{"formula": "nickel dioxide", "sg": "No. 62", "xc": "r2SCAN", "calculated least direct gap [eV]": 0.83}
{"formula": "double perovskite Cs2TlAgCl6", "xc": "r²SCAN+rVV10", "volume [Å³ per atom]": 29.0}
{"formula": "TlNi2S2", "sg": "No. 139", "xc": "PBE", "density [g/cm³]": 6.86, "energy above competing phases [meV/atom]": 41, "cohesive energy [eV/atom]": 3.86, "states at Fermi level [per eV per atom]": 0.94}
{"formula": "K2LiIrF6", "sg": "No. 225", "xc": "r2SCAN", "energy of formation [eV per atom]": -2.57}
{"formula": "BaBiBS4", "sg": "No. 12", "xc": "DD-r²SCANH with spin-orbit coupling", "excess of the least direct gap over the band gap by DD-r2SCANH [eV]": 0.20}
{"formula": "Ag2Cu2O5", "sg": "No. 84", "xc": "r2SCAN", "volume [Å³ per atom]": 12.8}
{"formula": "Th3USb5", "sg": "P63/mcm", "xc": "r²SCAN+rVV10", "net moment [μB per atom]": 0.00}
{"formula": "Pt3Si", "sg": "No. 62", "xc": "r2SCAN", "density [g/cm³]": 17.16, "cohesive energy [eV/atom]": 5.96, "states at Fermi level [per eV per atom]": 0.23, "observed": "density 17.19 g/cm³ (β, CFe3 type)"}
{"formula": "LaPtSi", "sg": "No. 194", "xc": "PBE", "density [g/cm³]": 8.90, "energy above competing phases [meV/atom]": 30, "cohesive energy [eV/atom]": 5.89, "states at Fermi level [per eV per atom]": 0.92}
{"formula": "Cu3FeSnS5", "sg": "No. 8", "xc": "r2SCAN", "volume [Å³ per atom]": 19.2}
{"formula": "K3Co2F7", "sg": "No. 139", "xc": "r2SCAN", "largest atomic moment [μB]": 2.56, "magnetisation [T]": 0.00, "lead of parallel spins over the best other order [meV per magnetic atom]": -88}
{"formula": "BaTa2V2O11", "sg": "R-3m", "xc": "r2SCAN", "volume [Å³ per atom]": 15.7}
{"formula": "WMnB", "sg": "Pnma", "xc": "PBE", "energy of formation [eV per atom]": -0.38}
{"formula": "TiRu3B", "sg": "No. 221", "xc": "r2SCAN", "calculated band gap [eV]": 0.00}
{"formula": "Ni5Be3", "sg": "No. 123", "xc": "r2SCAN", "volume [Å³ per atom]": 9.1}
{"formula": "LiHoAs2", "sg": "No. 129", "xc": "PBE", "density [g/cm³]": 6.84, "states at Fermi level [per eV per atom]": 0.20}
{"formula": "Cs2FeVBr6", "sg": "No. 225", "xc": "r²SCAN+U", "net moment [μB per atom]": 0.70}
{"formula": "KCd4Bi3", "sg": "No. 123", "xc": "r2SCAN", "energy of formation [eV per atom]": -0.16}
{"formula": "yttrium barium copper oxide", "sg": "No. 47", "xc": "PBE", "net moment [μB per atom]": 0.00}
{"formula": "RbSiBO4", "sg": "No. 159", "xc": "PBE", "calculated least direct gap [eV]": 5.39}
{"formula": "Cs6GaBi3", "sg": "No. 11", "xc": "PET-OMAD, quasi-harmonic to first order, on a structure that the potential relaxed and DFT didn't", "mean linear thermal expansion at 300 K by a learned potential [10⁻⁶/K]": 45.7, "mean Grüneisen parameter at 300 K by a learned potential": 1.51, "thermal pressure coefficient at 300 K by a learned potential [MPa/K]": 1.37}
{"formula": "UZrTe8", "sg": "No. 124", "xc": "r2SCAN", "remark": "the magnetic order is undecided", "largest atomic moment [μB]": 2.03, "magnetisation [T]": 0.07, "size of the spin polarisation at Fermi level [%]": 72, "lead of parallel spins over the best other order [meV per magnetic atom]": 0.0}
{"formula": "mercury(II) orthoborate", "sg": "No. 167", "xc": "r²SCAN+rVV10", "volume [Å³ per atom]": 13.2, "observed": "volume 13.55 Å³/atom (293 K, diffraction)"}
{"formula": "Yb3Mg3GaAl2", "sg": "No. 189", "xc": "r2SCAN", "density [g/cm³]": 5.56, "cohesive energy [eV/atom]": 2.67, "states at Fermi level [per eV per atom]": 1.089}
{"formula": "K2CaBi3", "sg": "P63/mmc", "xc": "PBE", "density [g/cm³]": 5.67, "cohesive energy [eV/atom]": 2.38, "states at Fermi level [per eV per atom]": 0.26}
{"formula": "CrSCl", "sg": "P1", "xc": "PBE", "net moment [μB per atom]": 1.00}
{"formula": "Cr3B", "sg": "I-4", "xc": "PBE", "density [g/cm³]": 6.90, "energy above competing phases [meV/atom]": 60, "cohesive energy [eV/atom]": 4.88, "states at Fermi level [per eV per atom]": 0.87}
{"formula": "indium(I) chloride", "sg": "No. 225", "xc": "r²SCAN+rVV10", "shear modulus [GPa]": 4, "Young's modulus [GPa]": 11}
{"formula": "ZnCoO2", "sg": "No. 156", "xc": "r²SCAN+rVV10", "volume [Å³ per atom]": 11.6}
{"formula": "SnTe2S6", "sg": "No. 147", "xc": "r²SCAN+rVV10", "net moment [μB per atom]": 0.00}
{"formula": "LiZn2InSe4", "sg": "No. 111", "xc": "r2SCAN", "energy of formation [eV per atom]": -0.94}
{"formula": "Tl2PdCl4", "sg": "P4/mmm", "case": "gap: HSE06, wavelength: 1550, thickness: 500", "xc": "PBE with spin-orbit coupling, by independent particles and with the shift to HSE06's gap, at long wavelengths", "long-wave refractive index by independent particles with spin-orbit coupling": 2.06, "long-wave birefringence by independent particles with spin-orbit coupling": 0.135}